{"formula": "PtTe2", "sg": "R-3m", "case": "(0001) surface", "experiment": "PtTe2 (1T, P-3m1): work function 4.65 eV (single crystal, (001) face, ultraviolet photoelectron spectroscopy)", "xc": "r2SCAN+rVV10", "E_vac − E_F [eV]": 4.55}
{"formula": "ErMg2Hg3 intermetallic", "sg": "P-3m1, #164", "case": "(10-11) face", "xc": "DFT-LDA", "E_vac − E_F [eV]": 4.10}
{"formula": "Mo2SiAs", "sg": "P-6m2, #187", "case": "(11-22) face", "xc": "GGA-PBEsol", "E_vac − E_F [eV]": 4.42}
{"formula": "KSrCu2Sb2", "sg": "P-3m1", "case": "(10-12) surface", "xc": "r2SCAN+rVV10", "E_vac − E_F [eV]": 3.95}
{"formula": "BaPt3Zn2 intermetallic", "sg": "Cmmm, #65", "case": "(131) face", "xc": "r2SCAN+rVV10", "E_vac − E_F [eV]": 3.55}
{"formula": "A15 W3Si", "case": "(111) face", "xc": "r2SCAN meta-GGA", "E_vac − E_F [eV]": 4.28}
{"formula": "Zr8Re", "sg": "R-3", "case": "(12-32) surface", "xc": "r2SCAN meta-GGA", "E_vac − E_F [eV]": 3.34}
{"formula": "FeCo5Ga4 intermetallic", "sg": "P4/mmm, #123", "case": "(105) face", "xc": "r2SCAN meta-GGA", "E_vac − E_F [eV]": 4.67}
{"formula": "ordered Mg0.75Hg0.25", "sg": "Pm-3m, #221", "case": "(221) face", "xc": "r2SCAN meta-GGA", "E_vac − E_F [eV]": 3.84}
{"formula": "La4Bi2O3 (lanthanum bismuth oxide)", "sg": "P4_2/nnm, #134", "case": "(113) face", "xc": "r2SCAN+rVV10", "E_vac − E_F [eV]": 3.40}
{"formula": "Ta2H3 (tantalum hydride)", "sg": "R-3c, #167", "case": "(01-18) face", "xc": "r2SCAN meta-GGA", "E_vac − E_F [eV]": 3.95}
{"formula": "Ti3Ge", "sg": "Cmcm", "case": "(041) surface", "xc": "r2SCAN meta-GGA", "E_vac − E_F [eV]": 3.79}
{"formula": "TaMo8Fe intermetallic", "sg": "P4/m, #83", "case": "(310) face", "xc": "r2SCAN meta-GGA", "E_vac − E_F [eV]": 4.60}
{"formula": "ScRh2In intermetallic", "sg": "I4/mmm, #139", "case": "(114) face", "xc": "r2SCAN meta-GGA", "E_vac − E_F [eV]": 4.30}
{"formula": "LuGa2Al intermetallic", "sg": "Cmcm, #63", "case": "(221) face", "xc": "r2SCAN meta-GGA", "E_vac − E_F [eV]": 4.14}
{"formula": "Ti3Sb", "sg": "Pm-3n", "case": "(111) surface", "xc": "r2SCAN meta-GGA", "E_vac − E_F [eV]": 3.61}
{"formula": "Co2Pt3 intermetallic", "sg": "I4/mmm, #139", "case": "(105) face", "xc": "r2SCAN meta-GGA", "E_vac − E_F [eV]": 5.15}
{"formula": "Mo6OsGe (molybdenum osmium germanide)", "sg": "Pm-3, #200", "case": "(210) face", "xc": "r2SCAN meta-GGA", "E_vac − E_F [eV]": 4.52}
{"formula": "ScW2C3", "sg": "P63/mmc", "case": "(0001) surface", "xc": "GGA-PBEsol", "E_vac − E_F [eV]": 2.86}
{"formula": "Cs8Pt intermetallic", "sg": "I4/m, #87", "case": "(310) face", "xc": "r2SCAN meta-GGA", "E_vac − E_F [eV]": 2.00}
{"formula": "VTc2Si (vanadium technetium silicide)", "sg": "P4/mmm, #123", "case": "(110) face", "xc": "GGA-PBEsol", "E_vac − E_F [eV]": 4.77}
{"formula": "Cu3AlS4 (copper aluminum sulfide)", "sg": "I-42m, #121", "case": "(102) face", "xc": "r2SCAN meta-GGA", "E_vac − E_F [eV]": 5.87}
{"formula": "Zr3B4N", "sg": "P-6m2, #187", "case": "(0001) face", "xc": "r2SCAN meta-GGA", "E_vac − E_F [eV]": 3.86}
{"formula": "Sc8Hf3TaN12 (scandium hafnium tantalum nitride)", "sg": "P6_3/mmc, #194", "case": "(10-10) face", "xc": "r2SCAN meta-GGA", "E_vac − E_F [eV]": 3.91}
{"formula": "Mg2Au intermetallic", "sg": "P4/nmm, #129", "case": "(110) face", "xc": "r2SCAN meta-GGA", "E_vac − E_F [eV]": 3.88}
{"formula": "Zr5Cu4 intermetallic", "sg": "I4/mmm, #139", "case": "(001) face", "xc": "r2SCAN meta-GGA", "E_vac − E_F [eV]": 3.94}
{"formula": "LiPdGa", "sg": "P-3m1", "case": "(01-12) surface", "xc": "r2SCAN meta-GGA", "E_vac − E_F [eV]": 4.06}
{"formula": "NiAs-type PtSb", "sg": "P63/mmc", "case": "(21-30) surface", "xc": "r2SCAN meta-GGA", "E_vac − E_F [eV]": 4.71}
{"formula": "In9O8 (indium oxide)", "sg": "Fm-3m, #225", "case": "(311) face", "xc": "r2SCAN meta-GGA", "E_vac − E_F [eV]": 4.33}
{"formula": "six-layer hexagonal BaRuO3", "case": "(10-10) face", "xc": "r2SCAN meta-GGA", "E_vac − E_F [eV]": 3.29}
{"formula": "WRe intermetallic", "sg": "P4/nmm, #129", "case": "(114) face", "xc": "GGA-PBEsol", "E_vac − E_F [eV]": 4.64}
{"formula": "Zr6In2N (zirconium indium nitride)", "sg": "Fm-3m, #225", "case": "(111) face", "xc": "r2SCAN meta-GGA", "E_vac − E_F [eV]": 4.01}